First-principles data

PBEsol gives O$_2$Si (P6$_4$22, #181) (+0.5% uniaxial strain along [11-20]) a volume of 13.9 Å³ per atom. In the lab, unstrained O2Si (P6222) shows a volume of 13.23 Å³/atom (diffraction).
PET-OMat-S (machine-learned potential) predicts that Co$_3$PdSi$_4$ (R3, #146) has a volume of 11.7 Å³ per atom.
PET-OMat-S (machine-learned potential) predicts that CuSiN2 (I-42d) (at 2.5 GPa) has a volume of 10.1 Å³ per atom.
MACE-MPA-0 (machine-learned potential) gives NiPd (P$\bar{3}$m1, #164) (-3% biaxial strain in the (0001) plane) a volume of 12.9 Å³ per atom.
PET-MAD-S 1.6 (machine-learned potential) gives Mo$_2$W (Fmmm, #69) a volume of 15.9 Å³ per atom.
PBE predicts that YPdC2 (Amm2) has a volume of 13.8 Å³ per atom.
PBEsol predicts that Cs (Im-3m) (-1.5% biaxial strain in the (111) plane) has a volume of 106.7 Å³ per atom. When unstrained Cs (Im-3m) is measured, the volume is 111.66 Å³/atom (78 K, diffraction).
PBEsol gives CrO$_4$Pb (Cmmm, #65) a volume of 11.7 Å³ per atom. Experiment gives CrO4Pb (P21/c) a volume of 14.67 Å³/atom (diffraction).
PET-OMAD-S (machine-learned potential) gives La$_2$Si$_3$Y$_2$ (P$\bar{6}$m2, #187) a volume of 30.5 Å³ per atom.
PBEsol gives IrNi$_3$Si$_4$ (Cc, #9) (-0.8% uniaxial strain along [001]) a volume of 12.4 Å³ per atom.
SevenNet-0 (machine-learned potential) gives LiBGeO4 (I-4) (-1.2% biaxial strain in the (001) plane) a volume of 10.2 Å³ per atom. Experiment gives unstrained LiBGeO4 (I-4) a volume of 9.99 Å³/atom (diffraction).
PBE predicts that MoO$_5$Re (Cc, #9) (at 8 GPa) has a volume of 11.2 Å³ per atom.
PBE gives Al$_2$O$_6$PbTi (R32, #155) a volume of 10.6 Å³ per atom.
PBE gives CsFeSe$_2$ (Immm, #71) (no spin) a volume of 31.3 Å³ per atom.
PBE+D3 predicts that BaClF (F$\bar{4}$3m, #216) has a volume of 27.5 Å³ per atom. Experiment gives BaClF (P4/nmm) a volume of 23.25 Å³/atom (diffraction).
PET-OMAD-S (machine-learned potential) gives Al$_2$AsP (P$\bar{4}$m2, #115) a volume of 21.6 Å³ per atom.
r²SCAN gives C$_4$Nb$_2$TaTi (P2/m, #10) (+1.2% uniaxial strain along [010]) a volume of 11.0 Å³ per atom.
PET-MAD-S 1.6 (machine-learned potential) gives Suzuki-type CdCl$_8$Na$_6$ a volume of 23.4 Å³ per atom.
PBEsol predicts that AlCoCu$_2$ (R3m, #160) has a volume of 11.8 Å³ per atom.
MACE-MPA-0 (machine-learned potential) predicts that ilmenite-type GeO$_3$Zn has a volume of 10.3 Å³ per atom.
GFN1-xTB (tight binding) gives HfN$_4$Si$_2$ (I$\bar{4}$2d, #122) (remark: doubtful: it relaxed to a cell whose proportions differ from the given one's by over 8%) a volume of 11.6 Å³ per atom.
PBE gives As$_3$Ga$_2$In (Cm, #8) a volume of 25.8 Å³ per atom.
PBEsol predicts that C$_2$InScZn (P$\bar{4}$m2, #115) has a volume of 15.2 Å³ per atom.
Stillinger-Weber (force field) gives Hg$_3$Se$_2$Te (P6$_3$mc, #186) a volume of 29.9 Å³ per atom.